BLYP run on chalcopyrite ZnSnP2 (I-42d) finished: lattice constant a = 5.815 Å, lattice constant c = 11.657 Å; vs experimental value: a = 5.651 Å
optB88-vdW run on Mn5Si3-type Zr5Si3 finished: lattice constant a = 8.005 Å, lattice constant c = 5.575 Å; vs experimental value: a = 7.885 Å (hexagonal)
revPBE run on vacancy-ordered double perovskite Rb2SnBr6 (Fm-3m) finished: lattice constant a = 11.464 Å; vs experimental value: a = 10.577 Å (single crystal, 101 K, single-crystal X-ray diffraction)
vdW-DF-cx run on Heusler Cu2NiSn finished: lattice constant a = 5.995 Å; vs experimental value: a = 5.984 Å (D0_3)
rev-vdW-DF2 run on LuNi (Pnma) finished: lattice constant a = 6.832 Å, lattice constant b = 4.057 Å, lattice constant c = 5.291 Å
SCAN run on tetragonal CsPb2Br5 (I4/mcm) finished: lattice constant a = 8.498 Å, lattice constant c = 15.423 Å; vs experimental value: a = 8.493, c = 15.179 Å (layered tetragonal, single crystal, 300 K, single-crystal XRD)
BEEF-vdW run on hexagonal Fe2BP3O12 (P6_3/m) finished: lattice constant a = 8.133 Å, lattice constant c = 7.561 Å; vs experimental value: a = 8.035, c = 7.416 Å (hexagonal, single crystal)
PBE run on tetragonal Mn3Ta2O8 (I4_1/a) finished: lattice constant a = 11.335 Å, lattice constant c = 9.860 Å; vs experimental value: a = 11.213, c = 9.772 Å (tetragonal anion-deficient fluorite-related, single crystal, 100 K, single-crystal XRD)
BEEF-vdW run on BaCuTeF (P4/nmm) finished: lattice constant a = 4.489 Å, lattice constant c = 9.587 Å; vs experimental value: a = 4.43, c = 9.371 Å (cell quoted from ICSD entry 245624)
HSE06 run on monoclinic K3Ta2AsS11 (Cc) finished: lattice constant a = 14.481 Å, lattice constant b = 12.948 Å, lattice constant c = 9.696 Å, cell angle β = 98.95 degrees
rVV10 run on hexagonal Sc2Al (P6_3/mmc) finished: lattice constant a = 4.887 Å, lattice constant c = 6.134 Å; vs experimental value: a = 4.888, c = 6.166 Å (Ni2In type, powder, X-ray diffraction)
r2SCAN run on CrP4 (C2/c) finished: lattice constant a = 5.188 Å, lattice constant b = 10.848 Å, lattice constant c = 5.924 Å, cell angle β = 111.21 degrees; vs experimental value: a = 5.191, b = 10.76, c = 5.771 Å (on the paper's own axes)